DFT results

r2SCAN predicts that CsK$_{3}$Cl$_{4}$ (cesium potassium chloride) (space group Cmmm, No. 65) (remark: doubtful) has a hole conductivity effective mass (directional harmonic mean) of 1.874 m_0.
r2SCAN gives BaAg$_{2}$P$_{2}$ (barium silver phosphide) (space group I4/mmm, No. 139) a ΔE$_{f}$ of -0.54 eV per atom.
r²SCAN+D3(BJ)-ATM predicts that La$_{4}$Y$_{2}$O$_{9}$ (lanthanum yttrium oxide) (space group P$\bar{3}$m1, No. 164) has a ΔE$_{f}$ of -3.74 eV per atom.
PBEsol gives BeZnS$_{2}$ (beryllium zinc sulfide) (space group Pmn2$_{1}$, No. 31) a static relative permittivity of 8.3.
PBEsol gives IrIn$_{6}$ intermetallic (space group P4/mmm, No. 123) (-1% biaxial strain in the (001) plane) an average volume per atom of 23.5 Å^3/atom.
PET-MAD-S 1.6 (machine-learned potential) gives MgCd2Pd3Zn2 (space group Immm) a ΔE$_{f}$ of -0.45 eV per atom.
PBEsol predicts that PtB (platinum boride) (space group P$\bar{3}$m1, No. 164) has an average volume per atom of 11.4 Å^3/atom. Experiment gives PtB (P63/mmc) a volume of 9.91 Å³/atom (diffraction).
PBEsol predicts that CaBeSi (calcium beryllium silicide) (space group F$\bar{4}$3m, No. 216) has a hole conductivity effective mass (directional harmonic mean) of 0.515 m_0.